First-principles data

Q: What does GGA-PBEsol give for CrPt4 (P-1) (-1.2% biaxial strain in the (100) plane)?
A: The longest Pt bond length in the first coordination shell is 2.810 angstrom and the strain perpendicular to the (100) plane is 1.254 %.

Q: What does r²SCAN give for monoclinic Ta₅VC₆ (#12)?
A: The crystallographic density Dx is 13.10 g cm⁻³, the mean NN distance is 2.199 angstrom, the cell parameter a is 5.424 angstrom, the b is 9.405 angstrom, the c is 5.415 angstrom and the angle between the a and c axes of the conventional cell is 109.4 deg.

Task: estimate the HSE06 result for tetragonal Al₂Rh₂Y (#139) (fixed YCo₂Al₂ cell).
Answer: computed energy gap 0.00 eV

Q: What does GGA-PBEsol give for RuNi2Cu5 (C2/m)?
A: The average DOS within approximately ±0.2 eV of the Fermi level is 0.946 states/eV per atom, the spin polarisation of the electronic states near the Fermi level is -22.93 % and the maximum local spin moment is 0.750 Bohr magnetons.

Task: estimate the GGA-PBEsol result for monoclinic RbAsF₄ (#5).
Answer: Debye temperature derived from elastic moduli 150.3 K

Task: estimate the r²SCAN result for monoclinic Mo₂Y₅O₁₂ (#12).
Answer: mean atomic volume 13.2 Å3/atom
When it is measured, the volume is 13.10 Å³/atom (diffraction).

Task: estimate the GFN1-xTB (tight binding) result for orthorhombic PbGe₂Si₅ (#25) (under uniaxial strain of -1.2% in the [001] direction).
Answer: strain energy Es 0.715 meV/atom and uniaxial stress (tension positive) -0.759 GPa

Task: estimate the PET-OMat-S (machine-learned potential) result for cubic AlTiLa₂Se₆ (#225).
Answer: mean atomic volume 24.4 Å3/atom

Q: What does r2SCAN+rVV10 give for orthorhombic Ta₂O₅ (#65) (sheared by +3.6% between the [001] and [100] axes)?
A: The computed energy gap is 2.65 eV.
In the lab, unstrained Ta2O5 (Amm2) shows a band gap of 4.0 eV (powder, diffuse reflectance).

Task: estimate the SCAN+rVV10 result for tetragonal Al₃AuTi₄ (#123) (fixed Ti₄AuIn₃ cell).
Answer: average DOS within approximately ±0.2 eV of the Fermi level 0.947 states/eV per atom

Task: estimate the PET-OMat-S+D3(BJ) (machine-learned potential) result for monoclinic As₄Se₅ (#11) (remark: without LO-TO splitting).
Answer: ω_max(Γ) 248 1/cm

Q: What does HSE06 give for KHCl2 (P21/m)?
A: The computed direct gap Eg,dir is 6.806 eV.

Q: What does r2SCAN+D3(BJ) give for triclinic C₁₀H₁₀O₄S₂ (#2) (under 8 GPa)?
A: The mean atomic volume is 7.7 Å3/atom.
In the lab, C10H10O4S2 (P-1) at ambient pressure shows a volume of 10.29 Å³/atom (296 K, diffraction).

Q: What does PBEsol+D3 give for NaAuTeSe2 (C2/c) (remark: doubtful: it relaxed to a cell whose proportions differ from the given one's by over 8%)?
A: The heat of formation is -0.27 eV per atom.

Q: What does SG4 give for Ba4SbTe2I (I4/mmm) (remark: doubtful)?
A: The electron effective mass is 0.31 m₀.

Task: estimate the r²SCAN result for TlSnSbBr6 (P312) (-2.4% biaxial strain in the (0001) plane).
Answer: strain energy Es 3.187 meV/atom and mean in-plane normal stress in the tension-positive convention -0.523 GPa